CaCl2-type ruthenium dioxide; hybrid DFT (HSE06); volume 10.2 Å³/atom; vs measured: RuO2 (P42/mnm): volume 10.46 Å³/atom (diffraction)